Calculated properties

Formula  Space group  Theory  Volume [A^3/atom]  lab value
AuH₂Rb  I4/mcm  DFT (r2SCAN)  19  -
As₂Ni  C2/c  r2SCAN+rVV10  17  As2Ni (Pnnm): volume 16.29 Å³/atom (diffraction)
Br₃GaSc₃  Pm3̄m  r2SCAN+rVV10  23  -
C₄Mo₂ScTi  Pnnm  DFT (r2SCAN)  11  -
CaHg₂Mg  Fm3̄m  DFT (r2SCAN)  23  -
Bi2ZnPdO6  P21/c  DFT (r2SCAN)  12  -
Ba₃GeS₄Se  R3m  rev-vdW-DF2  30  -
SnTeTh  P4/nmm  DFT (r2SCAN)  30  -
Pb2Ta2O7  Cmc21  hybrid DFT (HSE06)  14  -
tetragonal TlF  P4/nmm  rev-vdW-DF2  23  volume 21.91 Å³/atom (diffraction)
InNi₂Tm  Fm3̄m  DFT (r2SCAN)  16  -
ordered Na₀.₅Li₀.₅AgO  Ibam  DFT (r2SCAN)  14  -
α-H₂Mg  P4₂/mnm  hybrid DFT (HSE06)  10  volume 10.27 Å³/atom (diffraction)
AlO₄P  C222₁  r2SCAN+D4  14  AlO4P (P3121): volume 12.89 Å³/atom (diffraction)
KC2N3  C2/m  HSE06+D3  13  KC2N3 (P21/c): volume 15.18 Å³/atom (diffraction)
Sb₂TcZr₆  P6̄2m  DFT (PBEsol)  21  -